the Nb2CrRu(110) surface (P4/mmm) (slab thickness = 4.4 Å) was studied in r2SCAN+SOC, where its DOS near E_F (about ±0.2 eV) equals 0.886 states/eV per atom, its maximum site-projected spin moment equals 2.663 Bohr magnetons and its largest orbital moment magnitude on any atom equals 0.018 Bohr magnetons.
the MoPt2Ge3(010) surface (Pmc21) (slab thickness = 9.3 Å) was studied in DFT (PBEsol), where its DOS near E_F (about ±0.2 eV) equals 0.570 states/eV per atom.
the HfRuFeGa(110) surface (F-43m) (slab thickness = 4.3 Å) was studied in r2SCAN meta-GGA, where its DOS near E_F (about ±0.2 eV) equals 0.569 states/eV per atom, its near-E_F spin polarization equals -46.32 % and its maximum site-projected spin moment equals 2.711 Bohr magnetons.
Within DFT (PBEsol), the (010) surface of MoNiB2 (P21/m) (7.6 Å film) is found to have a DOS near E_F (about ±0.2 eV) of 0.473 states/eV per atom.
Within DFT (PBEsol), the ScHfNi(001) surface (Pnma) (slab thickness = 11.4 Å) is found to have a DOS near E_F (about ±0.2 eV) of 0.993 states/eV per atom.
Within DFT (PBEsol), Sr2InAs2 (Cmc21) (remark: doubtful) is found to have a DOS near E_F (about ±0.2 eV) of 0.336 states/eV per atom.
the Sc6ZnTe2(10-10) surface (P-62m) (slab thickness = 13.3 Å) was studied in DFT-LDA, where its DOS near E_F (about ±0.2 eV) equals 1.405 states/eV per atom.
Rh2ZnIn2 (P4/mbm) was studied in DFT (PBEsol), where its DOS near E_F (about ±0.2 eV) equals 0.413 states/eV per atom, its Hill shear modulus equals 48.93 GPa, its Young's modulus E in the Hill approximation equals 131.9 GPa, its C11 equals 184.6 GPa, its C12 equals 136.1 GPa and its C13 equals 116.2 GPa.
Within HSE12, the NbW2Mo(110) surface (F-43m) (slab thickness = 4.5 Å) (remark: doubtful) is found to have a DOS near E_F (about ±0.2 eV) of 0.528 states/eV per atom.
Within r2SCAN+SOC, the (100) surface of CaSc2Pd2 (P4/mbm) (11.7 Å film) (remark: doubtful) is found to have a DOS near E_F (about ±0.2 eV) of 0.823 states/eV per atom.
Within rVV10, NbMo2Se6 (Cm) is found to have a DOS near E_F (about ±0.2 eV) of 0.446 states/eV per atom.
A (010) film of Nb3WMo2 (~8 Å thick ({100} of the parent tetragonal lattice)) was studied in SOGGA, where its DOS near E_F (about ±0.2 eV) equals 1.048 states/eV per atom.
Within r2SCAN+SOC, the Hf4CN3(10-10) surface (P-3m1) (slab thickness = 13.6 Å) is found to have a DOS near E_F (about ±0.2 eV) of 0.259 states/eV per atom.
Within r2SCAN meta-GGA, the Hf3TiPd2(110) surface (P4mm) (slab thickness = 6.8 Å) is found to have a DOS near E_F (about ±0.2 eV) of 0.940 states/eV per atom.
Within DFT-LDA, a sheet of TaBSe (R-3m) (1 layer) is found to have a DOS near E_F (about ±0.2 eV) of 0.209 states/eV per atom.
Within HISS, a (100) film of Mg2LaSnGe (about 9 Å thick, with Cd for the outermost Mg) (remark: doubtful) is found to have a DOS near E_F (about ±0.2 eV) of 0.326 states/eV per atom.
Experimentally, BaNd2CoO5 (Immm) has an ordered moment of 3.08 μB (for Co, 1.5 K, neutron powder diffraction). Within PBEsol+SOC, BaNd2CoO5 (Immm) is found to have a DOS near E_F (about ±0.2 eV) of 1.115 states/eV per atom, a maximum site-projected spin moment of 2.753 Bohr magnetons and a largest orbital moment magnitude on any atom of 1.848 Bohr magnetons.
FeB-type HfSi was studied in DFT (PBEsol), where its DOS near E_F (about ±0.2 eV) equals 0.217 states/eV per atom.
Within optB88-vdW, the Mg4PtPdGe2(11-20) surface (P-6m2) (slab thickness = 8.8 Å) is found to have a DOS near E_F (about ±0.2 eV) of 0.226 states/eV per atom.
Within r2SCAN+rVV10, the TiIr2In(110) surface (P4/mmm) (slab thickness = 10.5 Å) is found to have a DOS near E_F (about ±0.2 eV) of 0.550 states/eV per atom.
The (001) surface of TaRh2 (Cmcm) (9.7 Å film) was studied in MGGAC, where its DOS near E_F (about ±0.2 eV) equals 0.654 states/eV per atom.
The (010) surface of Ag3O4 (P21/c) (4.6 Å film) was studied in r2SCAN meta-GGA, where its DOS near E_F (about ±0.2 eV) equals 0.732 states/eV per atom.
Within r2SCAN meta-GGA, TiFeCuAl (F-43m) is found to have a DOS near E_F (about ±0.2 eV) of 0.739 states/eV per atom and a mean magnitude of the group velocity on the Fermi surface of 3.411 10⁵ m/s.
Within mBEEF, the (110) surface of WSnS3Se (Imm2) (15.3 Å film) is found to have a DOS near E_F (about ±0.2 eV) of 0.344 states/eV per atom.
Within DFT (PBEsol), Sc2S (P63/mmc) is found to have a DOS near E_F (about ±0.2 eV) of 1.610 states/eV per atom.
the Hf3Ru2Ni(110) surface (P4/mmm) (slab thickness = 4.5 Å) was studied in DFT (PBEsol), where its DOS near E_F (about ±0.2 eV) equals 0.601 states/eV per atom.
the SrZn2Al2(100) surface (I4/mmm) (slab thickness = 6.3 Å) was studied in TM (remark: doubtful), where its DOS near E_F (about ±0.2 eV) equals 0.646 states/eV per atom.
Within HSE06 hybrid DFT, a (100) film of CuAl8 (slab thickness ca. 8 Å, Miller indices {110} in the underlying cubic lattice, Ga substitution at the outermost Al positions) (remark: doubtful) is found to have a DOS near E_F (about ±0.2 eV) of 0.281 states/eV per atom.
Within DFT (PBEsol), a (10-10) film of LuAgSn (about 8 Å thick) is found to have a DOS near E_F (about ±0.2 eV) of 0.672 states/eV per atom.
Within r2SCAN meta-GGA, the V2Sn(110) surface (I4/mmm) (slab thickness = 9.1 Å) is found to have a DOS near E_F (about ±0.2 eV) of 1.190 states/eV per atom.
A (100) film of PdAuAg (about 9 Å thick (on the ordered crystal's own axes), with Cd for the outermost Ag) was studied in r2SCAN meta-GGA, where its DOS near E_F (about ±0.2 eV) equals 0.357 states/eV per atom.
Ru2CoNiAl4 (I4/mmm) was studied in rev-vdW-DF2, where its DOS near E_F (about ±0.2 eV) equals 0.497 states/eV per atom.